Computed values

## AuPdSb4 (No. 123)
DFT-PBEsol results
bulk modulus: 92 GPa

## ZnAl2B6 (P6/mmm)
DFT-HSE06 results
bulk modulus: 195 GPa

## Al8N7As (Fmm2)
PET-OMAD-S+D3(BJ) (machine-learned potential) results
bulk modulus: 174 GPa

## ordered In0.5Ga0.5N (No. 26)
DFT-PBEsol results
bulk modulus: 159 GPa

## Mo2Ru2Nb3 (No. 166)
PET-OMat-S (machine-learned potential) results
bulk modulus: 219 GPa

## PbHgDy (No. 216)
DFT-PBEsol results
bulk modulus: 52 GPa

## FeOF (P41212)
DFT-PBEsol results
remark: not the ground state; doubtful
bulk modulus: 92 GPa

## rocksalt TaC
DFT-r2SCAN results
bulk modulus: 340 GPa
measured: bulk modulus 344 GPa (room-temperature experiment of Brown et al. 1966)

## ZnPbMg2Te4 (No. 8)
PET-OMAD-S (machine-learned potential) results
bulk modulus: 25 GPa

## PtRu7 (No. 187)
MACE-MPA-0 (machine-learned potential) results
bulk modulus: 330 GPa

## YAgAl (Imm2)
DFT-r2SCAN results
bulk modulus: 81 GPa

## CuFe4Hf5 (No. 123)
PET-OMat-S (machine-learned potential) results
bulk modulus: 152 GPa